Q: What does PBE give for CoNiGeSi (Pmm2)?
A: The net magnetic moment μ is 0.1 μB per atom.

Task: estimate the PBEsol result for hexagonal TaB2 (remark: without LO-TO splitting).
Answer: ω_max(Γ) 819 cm⁻¹

Q: What does r2SCAN+D4 give for LaGaO3 (Imma) (+1.5% biaxial strain in the (010) plane)?
A: The volume per atom is 12 Å3/atom.
Experiment gives unstrained LaGaO3 (Pnma) a volume of 11.78 Å³/atom (diffraction).

Task: estimate the r²SCAN result for In2GaN3 (P3m1).
Answer: elastic tensor component C33 307.8 GPa, elastic tensor component C44 52.94 GPa, ν_VRH 0.316, Vickers hardness HV from an empirical formula 9.670 GPa, polycrystalline longitudinal elastic wave velocity vl 5.971 km/s and transverse elastic wave velocity in the polycrystal 3.100 km/s

Task: estimate the PET-MAD-S 1.6 (machine-learned potential) result for ZrSiC2 (R3m).
Answer: volume per atom 13 Å3/atom

Q: What does PET-MAD-S 1.6 (machine-learned potential) give for SnSi3 (P3m1)?
A: The minimum optical phonon frequency ω_min at the Γ point (imaginary modes negative) is 81.49 cm⁻¹.

Q: What does r²SCAN give for SnGe3Te4 (Cm) (-0.5% biaxial strain in the (001) plane)?
A: The volume per atom is 29 Å3/atom.

Task: estimate the PBE result for antiperovskite Mn4N (Pm-3m) (remark: doubtful).
Answer: net magnetic moment μ 0.3 μB per atom
Experimentally, it has a saturation moment per atom of 0.192 μB (0 K).